K2SnGeO4 (C2) by SevenNet-0 (machine-learned potential) -> energy of formation -1.63 eV/atom
CuCo (I4_1/amd, No. 141) by PBE -> volume 11.4 Å³/atom
TiZrBa2O6 (P4/mmm, No. 123) by LDA -> volume 13.3 Å³/atom
TaSiC2 (P6_3mc, No. 186), at 12 GPa by PBE -> density of states at the Fermi level 0.358 states/eV per atom
Al2AsSb (P-4m2, No. 115), +2% biaxial strain in the (001) plane by MACE-MPA-0 (machine-learned potential) -> lowest optical phonon at the zone centre (negative if imaginary) 81.15 cm⁻¹
SiGeN2F2 (Cmmm, No. 65), at 3 GPa by PBE+D3(BJ) -> change in volume -3.277 %
AsSbSeTe2 (P2_1/m, No. 11) by PET-OMAD-S+D3(BJ) (machine-learned potential) -> volume 26.0 Å³/atom
FeSrSO2 (P4/mmm, No. 123) by r2SCAN (remark: doubtful: it includes the strain energy of another functional's geometry) -> energy of formation -1.59 eV/atom
TiHfO4 (I4_1/a, No. 88) by r2SCAN -> energy relative to the P-4m2 structure -117.0 meV/atom
Sn6C5Ge (P3m1, No. 156) by rev-vdW-DF2 -> volume 18.0 Å³/atom
delta-WC by PBE -> resistivity times mean free path, ρλ (along c) 29.98 10⁻¹⁶ Ω m²
perovskite-type NbRbO3 (Amm2, No. 38) by MACE-MPA-0 (machine-learned potential) -> volume 14.6 Å³/atom; vs experiment: volume = 13.63 Å³/atom (300 K, diffraction)